With GGA-PBEsol, we obtain for Zn4TaPN6 [Cm] a lowest optical phonon at the zone centre (negative if imaginary) of 109.5 cm⁻¹, a mean electronic relative permittivity of 6.407 and a long-wavelength refractive index (mean over directions) of 2.531.
With r²SCAN, we obtain for LaAgAs [P6$_{3}$/mmc] a lowest optical phonon at the zone centre (negative if imaginary) of 43.95 cm⁻¹.
With rVV10, we obtain for SnBiTe$_{3}$ [R$\bar{3}$] a bulk modulus of 26 GPa.
With AM05, we obtain for zinc silicofluoride (ZnSiF$_{6}$) [R$\bar{3}$] a volume of 10.8 Å³ per atom.
Calculations on SnGe [C2/m] (pressure: 8 GPa) with r²SCAN yield a lattice constant a of 13.77 Å, a lattice constant b of 4.175 Å, a lattice constant c of 7.242 Å, a density of 6.193 g/cm³, a mean distance to the nearest neighbour of 2.469 Å and a shortest distance from Ge to its first shell of neighbours of 2.381 Å.
Calculations on LaPdGaAl [R3m] with PET-OMAD-S (machine-learned potential) yield a lowest optical phonon at the zone centre (negative if imaginary) of 80.97 cm⁻¹.
With r²SCAN, we obtain for AlGaSb$_{2}$O$_{8}$ [P2] a lattice constant a of 4.502 Å, a lattice constant b of 5.505 Å, a lattice constant c of 4.978 Å, a density of 6.303 g/cm³, a mean distance to the nearest neighbour of 1.932 Å and a β of the conventional cell of 90.23 °.
Calculations on CdZnS2 [R3m] (+1.5% shear strain between [0001] and [11-20]) with HISS yield a theoretical band gap of 2.91 eV.
With vdW-DF2, we obtain for O1-nickel dioxide (under uniaxial strain of +0.8% in the [1$\bar{1}$00] direction) (remark: doubtful: it relaxed to a cell whose proportions differ from the given one's by over 8%) a lowest optical phonon at the zone centre (negative if imaginary) of 450.9 cm⁻¹.
With PET-OMat-S (machine-learned potential), we obtain for SnHfO$_{4}$ [Pmn2$_{1}$] a volume of 12.7 Å³ per atom.
When MgSc2Se4 (Fd-3m) is measured, the optical gap is 2.3 eV (a weak edge, below a stronger one near 2.8 eV, at 295 K, from a Tauc plot of absorption, on a powder). With LDA, we obtain for MgSc2Se4 [I-42m] a theoretical band gap of 2.03 eV.
With rVV10, we obtain for SrPbCu$_{2}$O$_{2}$Se$_{2}$ [P3m1] an elastic constant C33 of 67.33 GPa, an elastic constant C44 of 19.54 GPa, a Poisson's ratio (Hill average) of 0.370, a longitudinal speed of sound in a polycrystal of 3.658 km/s, a transverse speed of sound in a polycrystal of 1.663 km/s and an elastic Debye temperature of 204.0 K.
With HSE, we obtain for MoAl [Pm-3m] a volume of 14.9 Å³ per atom.
With r²SCAN, we obtain for La$_{3}$In$_{2}$Ga [P$\bar{3}$m1] (under uniaxial strain of +1.5% in the [11$\bar{2}$0] direction) (remark: without LO-TO splitting) a highest zone-center phonon of 143 cm⁻¹.
With GGA-PBEsol, we obtain for NiGaP [F$\bar{4}$3m] a density of states within about 0.2 eV of the Fermi level of 0.298 states/eV per atom, a mean Fermi velocity of 6.301 10⁵ m/s, a shear modulus (Hill average) of 32.39 GPa, a Young's modulus (Hill average) of 90.19 GPa, an elastic constant C11 of 167.2 GPa and an elastic constant C12 of 125.2 GPa.
Calculations on Ba$_{2}$Mg$_{2}$TeSe$_{3}$ [Pm] with PBEsol+D3(BJ) yield a hole mass (harmonic mean over directions) of 0.310 m_e and an energy of mixing from BaMgTe2 and BaMgSe2 in the R3m structure of 7.862 meV/atom.
With LDA, we obtain for PtBr$_{3}$I [C2/m] (remark: doubtful: it includes the strain energy of another functional's geometry) a formation energy of -0.56 eV per atom.
Calculations on lanthanum yttrium oxide (LaYO$_{3}$) [P$\bar{3}$m1] (pressure: 7.5 GPa) with GW (G0W0@r2SCAN) yield a theoretical smallest direct gap of 5.444 eV.
With HSE, we obtain for Ti$_{3}$Cu$_{2}$ [I4/mmm] (pressure: 2 GPa) a density of states within about 0.2 eV of the Fermi level of 0.723 states/eV per atom.
With r²SCAN, we obtain for K2MgH3F [Immm] (at 4.5 GPa) a lowest optical phonon at the zone centre (negative if imaginary) of 126.3 cm⁻¹, a mean electronic relative permittivity of 2.689 and a long-wavelength refractive index (mean over directions) of 1.640.
With GGA-PBEsol, we obtain for MgSc2GeO6 [P-3m1] (-0.8% biaxial strain in the (0001) plane) a theoretical band gap of 0.00 eV.
Calculations on MnFe [Cmmm] with MEAM (force field) (remark: without LO-TO splitting) yield a highest zone-center phonon of 207 cm⁻¹.
With PET-OMAD-S+D3(BJ) (machine-learned potential), we obtain for TlSiS$_{3}$ [P$\bar{3}$1m] ((0001) in-plane biaxial strain of +1%) (remark: without LO-TO splitting) a highest zone-center phonon of 535 cm⁻¹.
Calculations on Mn2Hg2SeTe3 [P3m1] with HSE (remark: not the ground state) yield a magnetic moment of 1.25 μB per atom.